Lattice constant c, by material and method

### 2H-MoSe2 (P63/mmc)
| source | value | notes |
|---|---|---|
| DFT-LDA | 12.74 Å | calculated |
| HSE | 14.6 Å | calculated |
| GGA-PBE | 15.13 Å | calculated |
| GGA-PBEsol | 13.12 Å | calculated |
| PBE0 | 14.58 Å | calculated |
| measured | 12.92 Å | powder XRD |
| measured | 12.936 Å | X-ray diffraction |
| measured | 12.8 Å | hexagonal |

### PuOBr (P4/nmm)
| source | value | notes |
|---|---|---|
| GGA-PBEsol | 7.926 Å | calculated |
| measured | 7.571 Å | - |
| measured | 7.556 Å | - |
| measured | 7.56 Å | PbFCl type |

### CeZnPO (R-3m)
| source | value | notes |
|---|---|---|
| GGA-PBEsol | 30.45 Å | calculated |
| measured | 31.21 Å | - |

### Na2BaMnP2O8 (P-3m1)
| source | value | notes |
|---|---|---|
| HSE | 7.065 Å | calculated |
| measured | 7.1 Å | trigonal, triangular Mn layers, single crystal X-ray diffraction |

### Rh3Pb2S2 (R-3m)
| source | value | notes |
|---|---|---|
| GGA-PBEsol | 13.79 Å | calculated |
| r²SCAN | 13.95 Å | calculated |
| measured | 13.8 Å | rhombohedral |
| measured | 13.794 Å | rhombohedral |
| measured | 13.784 Å | 293 K, X-ray diffraction |

### CeAgAs2 (P4/nmm)
| source | value | notes |
|---|---|---|
| GGA-PBEsol | 9.972 Å | calculated |
| measured | 10.526 Å | diffraction |
| measured | 10.482 Å | Guinier powder XRD |

### La2MoO6 (I-42m)
| source | value | notes |
|---|---|---|
| r²SCAN | 16.21 Å | calculated |
| GGA-PBEsol | 16.14 Å | calculated |
| GGA-PBE | 16.24 Å | calculated |
| measured | 15.99 Å | diffraction |

### LaPd5 (P6/mmm)
| source | value | notes |
|---|---|---|
| r²SCAN | 4.474 Å | calculated |
| GGA-PBEsol | 4.425 Å | calculated |
| DFT-LDA | 4.383 Å | calculated |
| GGA-PBE | 4.501 Å | calculated |
| measured | 4.431 Å | diffraction |

### Tm2O2Se (P-3m1)
| source | value | notes |
|---|---|---|
| GGA-PBEsol | 6.783 Å | calculated |
| measured | 6.709 Å | single crystal, 100 K, single-crystal X-ray diffraction |

### T′-Sm2CuO4
| source | value | notes |
|---|---|---|
| GGA-PBEsol | 11.75 Å | calculated |
| measured | 11.93 Å | tetragonal |
| measured | 11.972 Å | 295 K, X-ray powder diffraction |
| measured | 11.973 Å | 298 K, powder XRD |

### Li8IrO6 (R-3)
| source | value | notes |
|---|---|---|
| GGA-PBEsol | 14.92 Å | calculated |
| r²SCAN | 14.91 Å | calculated |
| measured | 15.058 Å | X-ray diffraction |

### PrCd2 (P6/mmm)
| source | value | notes |
|---|---|---|
| GGA-PBEsol | 3.065 Å | calculated |
| measured | 3.455 Å | single crystal, single-crystal X-ray diffraction |
| measured | 3.446 Å | powder X-ray diffraction |